First-principles data

Experiment gives TlBr (B2, Pm-3m) a static permittivity of 30 (at 0.5 to 1 MHz). When cubic thallium bromide (TlBr) [F-43m] is calculated with DFT (PBE), the static εr is 7.
In the lab, BN (F-43m) shows a static permittivity of 7.1 (300 K, infrared reflectivity). When c-boron nitride is calculated with r2SCAN+D3(BJ)-ATM, the static εr is 7.
When orthorhombic Ti₂N₂ClBr [Pmm2] is calculated with PBE+D3(BJ) (remark: doubtful), the static εr is 83.
When trigonal Mg₂PI [P3m1] is calculated with DFT (PBEsol) (remark: doubtful), the static εr is 10.